Simulation summary

* rhombohedral SnGeTe2 (space group R3m, no. 160), atomically thin sheet, 1-layer slab: r2SCAN+rVV10 theoretical band gap 0.55 eV
* trigonal hafnium niobium vanadium nitride HfNb2VN4 (space group P3m1, no. 156), neutral missing N atom (Va_N) (next to 3 Hf and 3 Nb), 32 atoms/cell: MS-PBEl electronic density of states near the Fermi level (within about 0.4 eV) 0.378 states/eV per atom
* rhombohedral intermetallic V3Cr4(11-20) surface (space group R3m, no. 160), 8.1 Å thick layer: DFT (PBEsol) surface formation energy 3.26 J m-2
* rhombohedral Ti2SbTe2 (space group R-3m, no. 166), atomically thin sheet, 3 ML: HSEsol WF 4.79 eV
* tetragonal intermetallic FeCoPdNi(110) surface (space group P4mm, no. 99), 7.2 Å thick layer: HSE06 hybrid DFT WF 4.34 eV
* monoclinic nickel vanadium sulfide NiV2S4(010) surface (space group C2/m, no. 12), 4.8 Å thick layer: DFT-LDA electronic density of states near the Fermi level (within about 0.2 eV) 0.598 states/eV per atom
* cubic intermetallic MoMnFeGa (space group F-43m, no. 216), Sn dopant on a Ga site (Sn_Ga), substitution level 1/8: DFT (PBEsol) energy of substitution 1.14 eV
* In3Se4 (space group R-3m), Ti substituting for In (3-fold site), 1 in 12: PET-OMat-S (machine-learned potential) (remark: doubtful: it includes the strain energy of another functional's geometry) energy of substitution -1.19 eV
* orthorhombic cesium lithium copper bromide CsLiCu2Br4(001) surface (space group I222, no. 23), 13.5 Å thick layer: r2SCAN meta-GGA surface formation energy 0.10 J m-2
* M-YTaO4(110) surface, 4.7 Å thick layer: HSEsol theoretical direct band gap 5.858 eV [experiment: bulk YTaO4 (C2/c): optical gap = 5.0 eV (single crystal, absorption edge from Tauc plots of polarized transmittance)]
* trigonal Sn4S5Te3 (space group P3m1, no. 156), neutral S self-interstitial (S_i), vs. pure elements, 36 atoms/cell: r2SCAN+D3(BJ) E_f 0.29 eV
* tetragonal intermetallic IrFe8 (space group I4/mmm, no. 139): optPBE-vdW (remark: doubtful) total magnetic moment per atom 0.01 μB per atom
* orthorhombic strontium calcium indium germanide SrCa2In2Ge (space group Cmcm, no. 63): HISS electronic density of states near the Fermi level (within about 0.4 eV) 0.305 states/eV per atom
* cubic CmAs(001) surface (space group Fm-3m, no. 225), 14.5 Å thick layer: HSE06 hybrid DFT (remark: doubtful: it includes the strain energy of another functional's geometry) surface formation energy 0.64 J m-2
* NaTlO2 (space group P63/mmc), Pb substituting for Na, 1 in 8: r2SCAN+rVV10+SOC (remark: doubtful) energy of substitution 2.08 eV
* PtSeTe (space group P3m1), neutral Te vacancy, 27-atom cell: DFT-LDA electronic density of states near the Fermi level (within about 0.4 eV) 0.422 states/eV per atom